DFT results

Cs<sub>2</sub>PdBi<sub>2</sub> (#63) was studied in SG4, where its volume equals 39.7 Å³ per atom. Within HSE, Mg<sub>2</sub>YAg (#216) is found to have a volume of 22.5 Å³ per atom. Within r²SCAN, Li<sub>2</sub>RuIrNi<sub>2</sub>Ga<sub>2</sub> (#115) (m/n superlattice, m = 1, n = 1) is found to have a volume of 12.1 Å³ per atom. Within SevenNet-0 (machine-learned potential), aluminum monotelluride (AlTe) (#225) is found to have a volume of 26.3 Å³ per atom. Rh<sub>3</sub>Mg<sub>2</sub>In (#123) was studied in GGA-PBEsol, where its volume equals 15.2 Å³ per atom. SrNi2Ge (R-3m) was studied in r²SCAN, where its volume equals 19.0 Å³ per atom. Within PET-OMat-S (machine-learned potential), Ti<sub>2</sub>Co<sub>2</sub>SiGe (#26) (m/n superlattice, m = 4, n = 4) is found to have a volume of 13.5 Å³ per atom. Within GGA-PBEsol, Hf<sub>4</sub>ZrTiN<sub>2</sub> (#65) (m/n superlattice, m = 2, n = 2) is found to have a volume of 16.6 Å³ per atom. BaPdAgSb<sub>2</sub> (#129) was studied in r²SCAN, where its volume equals 25.7 Å³ per atom. TiMoS<sub>2</sub>Se<sub>2</sub> (#156) was studied in DFT-LDA, where its volume equals 18.7 Å³ per atom. Within HSE, Mo2SiP (Pmc21) (1 + 1 superlattice) is found to have a volume of 14.4 Å³ per atom. CsAuHgTe<sub>2</sub> (#67) was studied in GGA-PBEsol, where its volume equals 36.0 Å³ per atom. Within GGA-PBEsol, MoRu$_2$Si$_2$Ta (Pmm2, No. 25) (SL with (m, n) = (2, 2)) is found to have a volume of 14.1 Å³ per atom. Pd<sub>6</sub>CuAuIn<sub>2</sub> (#2) (m/n superlattice, m = 2, n = 2) was studied in HSE, where its volume equals 15.9 Å³ per atom. Pb2CdSnSe2S2 (Pm) (3 + 3 superlattice) was studied in GGA-PBEsol, where its volume equals 24.9 Å³ per atom. ZrTiS<sub>2</sub> (#51) (m/n superlattice, m = 1, n = 1) was studied in GGA-PBEsol, where its volume equals 15.8 Å³ per atom. Within DFT-LDA, HgCN2 (R-3m) is found to have a volume of 13.5 Å³ per atom. In the lab, HgCN2 (P21/c) shows a volume of 15.25 Å³/atom (diffraction). Within r²SCAN, Ca<sub>4</sub>Pt<sub>4</sub>ZnCd (#59) (m/n superlattice, m = 2, n = 2) is found to have a volume of 21.6 Å³ per atom. HfTiCr4 (F-43m) (1 + 1 superlattice) was studied in GGA-PBEsol, where its volume equals 13.7 Å³ per atom. Within HSE, Ba<sub>3</sub>SSe<sub>2</sub> (#164) is found to have a volume of 35.2 Å³ per atom. PtMg3 (Pm-3m) was studied in HSE, where its volume equals 17.8 Å³ per atom. As measured, PtMg3 (P63/mmc) has a volume of 18.87 Å³/atom (diffraction). FeCoNi<sub>3</sub> (#160) was studied in GGA-PBEsol, where its volume equals 10.5 Å³ per atom. Within PET-OMat-S (machine-learned potential), Mo<sub>3</sub>Cd (#223) is found to have a volume of 16.6 Å³ per atom. Within r²SCAN, Sr<sub>2</sub>Zn<sub>2</sub>In<sub>4</sub>SnPb (#99) (m/n superlattice, m = 2, n = 2) is found to have a volume of 27.1 Å³ per atom. Within GGA-PBEsol, TiV2MoN2 (Imm2) is found to have a volume of 11.1 Å³ per atom. MgCdY6Al4 (P4/mmm) (2 + 2 superlattice) was studied in HISS, where its volume equals 24.4 Å³ per atom. Within SCAN+rVV10, ZrNbC (#164) (m/n superlattice, m = 4, n = 4) is found to have a volume of 15.5 Å³ per atom. Within SevenNet-l3i5+D3(BJ) (machine-learned potential), TlKCdO<sub>2</sub> (#107) (remark: doubtful: it relaxed to a cell whose proportions differ from the given one's by over 8%) is found to have a volume of 22.0 Å³ per atom. Within PET-OMAD-S (machine-learned potential), YPtSiGe (#12) (m/n superlattice, m = 2, n = 2) is found to have a volume of 18.4 Å³ per atom. Within vdW-DF-cx, TaNbZn<sub>4</sub>Tl<sub>2</sub> (#123) (m/n superlattice, m = 1, n = 1) is found to have a volume of 16.7 Å³ per atom. Within HSE, TiNbAl<sub>2</sub> (#123) (m/n superlattice, m = 2, n = 2) is found to have a volume of 16.3 Å³ per atom. Mo<sub>2</sub>NiPt (#10) (m/n superlattice, m = 4, n = 4) was studied in r²SCAN, where its volume equals 14.1 Å³ per atom.